NiLaSi(100) slab (space group I41md, tetragonal), 6.3 Å film by GGA-PBE => work function 3.46 eV
Cu(111) slab, 4.2 Å film by PBE+D3 => work function 4.74 eV [measured: work function 4.9 eV (fcc, (111) face, STM local work function spectroscopy)]
Ti2SiGe (space group C2/m), (100) surface, 6.6 Å film by WC => work function 3.66 eV
WC-type NbN(11-20) slab (space group P-6m2, hexagonal), 5.8 Å film by r²SCAN => work function 4.09 eV [measured: NbN (phase not stated): work function 3.92 eV]
MoTi(010) slab (space group Cmmm, orthorhombic), 7.0 Å film by GGA-PBE => work function 4.66 eV
VBr3, sheet by GGA-PBE => work function 5.59 eV
GaInSe2(110) slab (space group P4/mmm, tetragonal), 8.5 Å film by PBEsol+D3(BJ) (remark: doubtful: the k-mesh, or the interpolation on it, may be too coarse) => work function 4.55 eV
C49 TiSi2(001) slab (space group Cmcm, orthorhombic), 8.8 Å film by r²SCAN => work function 4.59 eV [measured: TiSi2 (Fddd): work function 4 eV (approximate mid-value of reported values)]